Simulation summary

C₁₄H₂₂N₈O₁₂ [P1̄, No. 2]
functional: r2SCAN+rVV10 shifted to the HSE06 gap
refractive index for 589 nm light polarised at an angle of 23° to the a-axis: 1.52
n at 589 nm along the indicatrix axis 34° from the crystallographic c axis: 1.77
principal refractive index at 589 nm (46° from b): 1.80

Te₃Y₂ [R3̄, No. 148]
functional: r2SCAN+rVV10
average Bader charge of Y: 1.86 e
average Bader charge of Te: -1.24 e

InPdY₂ [P4/mmm, No. 123]
functional: DFT (r2SCAN)
hyperbolic spectral bandwidth Δ(ħω): 0.00 eV
absorptive part ε2 of the interband dielectric function averaged from 800 to 2500 nm: 19

Br₄Fr₂Mn [P2₁/m, No. 11]
functional: r2SCAN+U+rVV10
electric field gradient (EFG) Vzz at manganese nuclei: 1.32 ×10²¹ V/m²
electric field gradient asymmetry η at the manganese nucleus: 0.61
magnitude of CQ(Mn): 10.5 MHz
highest zero-field quadrupole resonance frequency of the Mn nuclei: 2.97 MHz

F₅VY [C2/c, No. 15]
functional: r2SCAN+U
magnetic moment per atom: 0.00 Bohr magnetons per atom

CrCoRh4Ga2 [P4/mmm]
functional: DFT (r2SCAN)
elastic shear modulus: 96.7 GPa
E: 252 GPa
Poisson's ratio: 0.30
calculated density: 10.3 g cm⁻³
bulk modulus under hydrostatic loading: 215 GPa
universal anisotropy factor AU: 0.65

Au4Sb [Imma]
functional: DFT (r2SCAN)
Au–Au nearest-neighbor distance: 2.80 Å
shortest Au–Sb bond length: 2.94 Å

BBr₃Na [P2₁/c, No. 14]
functional: r2SCAN+rVV10
energy separation between the two highest valence bands: 0.00 eV

Al₂CrCuIr₂Zr₂ [P4̄m2, No. 115]
functional: DFT (r2SCAN)
N(EF) including spin-orbit coupling: 0.23 per eV per atom
cohesive energy including spin-orbit coupling: 5.50 eV atom⁻¹

AlSr₂Zn₃ [Cm, No. 8]
functional: DFT (r2SCAN)
lightness (L*): 84
color coordinate a*: -3
CIELAB yellow-blue coordinate b*: 8
chroma (C*ab): 9

AsPd₂Se [P2₁/c, No. 14]
functional: DFT (r2SCAN)
Pd-4d N(EF) per eV per Pd atom: 0.36
As-4s N(EF) per eV per As atom: 0.089
As-4p N(EF) per eV per As atom: 0.45
Se-4p N(EF) per eV per Se atom: 0.49

AgAs₃Ge₂ [Cc, No. 9]
functional: DFT (r2SCAN)
arsenic 4s band centre (filled states only, Fermi level at zero): -11.41 eV
occupation n_4p per As atom: 3.6
arsenic 4p band centre (filled states only, Fermi level at zero): -3.56 eV

PdRuSnZn [Pmmm, No. 47]
functional: DFT (r2SCAN)
unscreened free-electron (Drude) plasma energy: 4.74 eV
minimum unscreened plasma energy over polarizations: 4.50 eV
lowest bulk plasmon energy: 17.69 eV
percentage of solar radiation absorbed by an opaque slab: 47 %
T_lum (film thickness 10 nm): 33 %
hyperbolic spectral bandwidth Δ(ħω): 0.00 eV

CoMgRuV [F4̄3m, No. 216]
functional: DFT (r2SCAN)
average Bader volume per Mg atom: 4.6 Å3
average Bader volume per V atom: 10.3 Å3
average Bader volume per Co atom: 15.7 Å3
average Bader volume per Ru atom: 21.2 Å3

BaCl₂Cs₂I₂ [I4/mmm, No. 139]
functional: r2SCAN+rVV10
electric field gradient (EFG) Vzz at cesium nuclei: -1.42 ×10²¹ V/m²
electric field gradient asymmetry η at the cesium nucleus: 0.00
magnitude of CQ(Cs): 0.118 MHz
highest zero-field quadrupole resonance frequency of the Cs nuclei: 0.025 MHz
electric field gradient (EFG) Vzz at barium nuclei: 5.45 ×10²¹ V/m²
electric field gradient asymmetry η at the barium nucleus: 0.00

Ba2NbF8 [Cm]
functional: DFT (r2SCAN)
C11: 96.0 GPa
C12: 45.3 GPa
C13: 42.0 GPa
C22: 54.6 GPa
C23: 42.0 GPa
C33: 128 GPa

AgH₂Rb [I4̄2d, No. 122]
functional: DFT (r2SCAN)
average Bader volume per Rb atom: 26.7 Å3
average Bader volume per Ag atom: 25.4 Å3
average Bader volume per H atom: 8.9 Å3

Ge₃Ta₅ [I4/mcm, No. 140]
functional: DFT (r2SCAN)
occupation n_5d per Ta atom: 4.1
tantalum 5d band centre (filled states only, Fermi level at zero): -2.50 eV
occupation n_4s per Ge atom: 1.2
germanium 4s band centre (filled states only, Fermi level at zero): -9.88 eV
occupation n_4p per Ge atom: 2.9
germanium 4p band centre (filled states only, Fermi level at zero): -4.14 eV

CoNi4Al5 [P4/mmm]
functional: DFT (r2SCAN)
lightness (L*): 67
color coordinate a*: 6
CIELAB yellow-blue coordinate b*: -9
chroma (C*ab): 11

AgBaTe₃V [P2₁/m, No. 11]
functional: r2SCAN+rVV10
occupation n_4d per Ag atom: 9.9
silver 4d band centre (filled states only, Fermi level at zero): -4.58 eV
occupation n_5p per Ba atom: 6.0
barium 5p band centre (filled states only, Fermi level at zero): -13.60 eV
occupation n_3d per V atom: 3.7
vanadium 3d band centre (filled states only, Fermi level at zero): -1.43 eV

AlBa₃O [Pm3̄m, No. 221]
functional: r2SCAN+rVV10
bulk modulus: 37 GPa

NbPtTa₂ [P4₂/mmc, No. 131]
functional: DFT (r2SCAN)
imaginary dielectric function ε2 (interband only) at 3 eV: 16
imaginary dielectric function ε2 (interband only) at 5 eV: 10

PdAsSe [P21/c]
functional: DFT (r2SCAN)
heat of formation: -0.36 eV atom⁻¹

In₃Ru [P4₂/mnm, No. 136]
functional: DFT (r2SCAN)
elastic shear modulus: 53.6 GPa
E: 135 GPa
Poisson's ratio: 0.26
calculated density: 8.22 g cm⁻³
bulk modulus under hydrostatic loading: 93.5 GPa
universal anisotropy factor AU: 0.42

FeTe₂ [C2/m, No. 12]
functional: DFT (r2SCAN)
average Bader volume per Fe atom: 13.1 Å3
average Bader volume per Te atom: 31.5 Å3

CuEuH₄K [P2₁/m, No. 11]
functional: DFT (r2SCAN)
heat of formation: -0.41 eV atom⁻¹

F₆NaPbRh [P4₂nm, No. 102]
functional: DFT (r2SCAN)
average Bader volume per Na atom: 8.7 Å3
average Bader volume per Pb atom: 22.3 Å3
average Bader volume per Rh atom: 12.2 Å3
average Bader volume per F atom: 16.1 Å3

CaPt3Si [I4mm]
functional: DFT (r2SCAN)
reflectivity at 450 nm: 54 %
reflectivity at 550 nm: 58 %
reflectivity at 633 nm: 60 %
reflectivity at 650 nm: 61 %

Mo₇W₅ [P2/m, No. 10]
functional: DFT (r2SCAN)
volume per atom: 15.8 Å³/atom

Dy₂O₃ [R3̄c, No. 167]
functional: DFT (r2SCAN)
bulk modulus: 153 GPa
measured: Dy2O3 (Ia-3): bulk modulus = 144 GPa (powder, sonic resonance)

BiPu₂Se₆Tl₃ [C2/m, No. 12]
functional: r2SCAN+rVV10
electron band mass: 10.00 m₀

P₄Rh₆Sc [P6̄, No. 174]
functional: DFT (r2SCAN)
electric field gradient (EFG) Vzz at scandium nuclei: -0.74 ×10²¹ V/m²
electric field gradient asymmetry η at the scandium nucleus: 0.00
magnitude of CQ(Sc): 3.93 MHz
highest zero-field quadrupole resonance frequency of the Sc nuclei: 0.842 MHz